Calculated properties

According to PBEsol, Si$_{24}$H$_{56}$BiI$_{9}$N$_{4}$ (P$\bar{1}$, no. 2) (remark: without LO-TO splitting) has an ω$_{max}$(Γ) of 3187 cm-1. At the SevenNet-0 (machine-learned potential) level, Co5Ni3Ru2 (Amm2) shows a mean atomic volume of 11.4 Å3/atom. At the HSE06+D3(BJ) level, C$_{14}$H$_{4}$Cl$_{6}$N$_{4}$ (P$\bar{1}$, no. 2) shows a computed E$_{gap}$ of 3.30 eV. According to PBEsol, Nb$_{5}$Ga$_{2}$C$_{3}$ (R$\bar{3}$m, no. 166) has an electronic density of states near the Fermi level (within about 0.2 eV) of 0.330 states/eV per atom. At the vdW-DF2 level, BaHfS3 (R-3) (remark: doubtful: it includes the strain energy of another functional's geometry) shows an enthalpy of formation of -2.11 eV per atom. According to r2SCAN, TaNb$_{3}$Pt$_{2}$Si$_{4}$ (Cm, no. 8) (on the lattice of TaNb3Ni2Si4) has a computed E$_{gap}$ of 0.00 eV. At the HSE06 level, L1₁-ordered PtCu shows an electronic density of states near the Fermi level (within about 0.2 eV) of 0.262 states/eV per atom and a mean magnitude of the group velocity on the Fermi surface of 11.67 10⁵ m/s. At the SevenNet-l3i5 (machine-learned potential) level, Np (P4/nmm) (+2.4% biaxial strain in the (001) plane) shows a frequency of the lowest Γ-point optical mode (negative values denote imaginary frequencies) of 36.26 cm-1. According to r2SCAN, In6S2OSe6 (Imm2) has a mean atomic volume of 28.5 Å3/atom. According to PET-OMat-S (machine-learned potential), ZnInGaSe$_{3}$Te (P1, no. 1) (P1 order with 50% unlike pairs) has an energy difference ΔE with respect to the P1 arrangement having 100% dissimilar-atom pairs of 10.76 meV/atom. At the MEAM (force field) level, Mn$_{3}$Ni (Pm$\bar{3}$n, no. 223) shows a longitudinal sound velocity v$_{l}$ (polycrystalline) of 5.520 km/s, a speed of sound (shear waves, polycrystal) of 2.908 km/s and a Debye temperature derived from elastic moduli of 419.5 K. At the PBEsol level, Mn$_{2}$RuGa (P4/mmm, no. 123) (at 4 GPa) shows a net magnetization of 0.00 Bohr magnetons per atom. In the lab, Mn2RuGa (C1b, F-43m) shows a saturation moment per atom of 0.1 μB (cubic film). At the optB88-vdW level, GeAs$_{2}$Te$_{4}$ (R$\bar{3}$m, no. 166) (+0.5% biaxial strain in the (0001) plane) shows a computed E$_{gap}$ of 0.21 eV. At the r2SCAN level, CrMo$_{3}$C$_{2}$N$_{2}$ (P$\bar{6}$m2, no. 187) shows an enthalpy of formation of -0.28 eV per atom. According to PBEsol, Ca$_{2}$Ge$_{4}$Se$_{3}$S$_{3}$ (P2/m, no. 10) (remark: doubtful) has an orientationally averaged electronic relative permittivity ε$_{r}$,∞ of 14.66 and an orientationally averaged refractive index in the long-wavelength limit of 3.829. At the r²SCAN+rVV10 level, NiSn$_{8}$ (P$\bar{6}$2m, no. 189) shows an electronic density of states near the Fermi level (within about 0.2 eV) of 0.434 states/eV per atom. According to r²SCAN+rVV10, Zr$_{2}$WMoS$_{8}$ (Pmm2, no. 25) has an electronic density of states near the Fermi level (within about 0.4 eV) of 0.511 states/eV per atom. At the optPBE-vdW level, C10H16N4O4 (P21/c) (remark: without LO-TO splitting) shows an ω$_{max}$(Γ) of 3124 cm-1. At the PBEsol level, InAl$_{3}$N$_{4}$ (Pm, no. 6) (+3% biaxial strain in the (001) plane) (remark: without LO-TO splitting) shows an ω$_{max}$(Γ) of 731 cm-1. According to HSE06, YCuSnS3 (P21/m) ((001) biaxial strain, ε = +3%) has a longest Sn–neighbour distance in the first coordination sphere of 2.676 Å and a strain perpendicular to the (001) plane of -2.278 %. According to PBEsol, CdScPdNi (P4/nmm, no. 129) has a mean atomic volume of 15.9 Å3/atom. According to sX-LDA, ruthenium (+1.6% biaxial strain in the (0001) plane) has a computed E$_{gap}$ of 0.00 eV. When unstrained Ru (P63/mmc) is measured, the band gap is 0 eV (a metal, no gap). At the rev-vdW-DF2 level, HfZrSe$_{2}$Te$_{2}$ (P$\bar{3}$m1, no. 164) (-1% biaxial strain in the (0001) plane) shows an electronic density of states near the Fermi level (within about 0.4 eV) of 0.286 states/eV per atom, an elastic strain energy of 2.026 meV/atom and a half-trace of the in-plane stress tensor (compression negative) of -1.080 GPa. According to rev-vdW-DF2, PtWSe$_{4}$ (R$\bar{3}$m, no. 166) has an enthalpy of formation of -0.26 eV per atom. According to HSE06, AuBSe$_{2}$ (I$\bar{4}$2d, no. 122) has a computed E$_{gap}$ of 1.64 eV. According to r2SCAN, Sn$_{2}$MnTe$_{4}$ (C2/m, no. 12) (spins parallel) has a mean atomic volume of 30.8 Å3/atom. According to LC-ωPBE, sulfur trioxide (P$\bar{4}$2$_{1}$c, no. 114) (at 2 GPa) has a computed lowest direct bandgap of 13.55 eV. At the r²SCAN+D4 level, C$_{5}$H$_{10}$N$_{2}$Te$_{2}$ (C2/c, no. 15) shows an average electron effective mass of 4.62 m0. At the HSE06 level, Mo$_{3}$Ru$_{3}$AgAl (Pmm2, no. 25) shows an enthalpy of formation of 0.19 eV per atom. According to optPBE-vdW, TbPtAs (F$\bar{4}$3m, no. 216) has a net magnetization of 1.99 Bohr magnetons per atom. According to r2SCAN, Sr3SnS4 (Pm-3m) has a mean atomic volume of 26.9 Å3/atom. According to LDA (VWN), Hg$_{2}$STe (R3m, no. 160) has an electronic density of states near the Fermi level (within about 0.2 eV) of 0.091 states/eV per atom.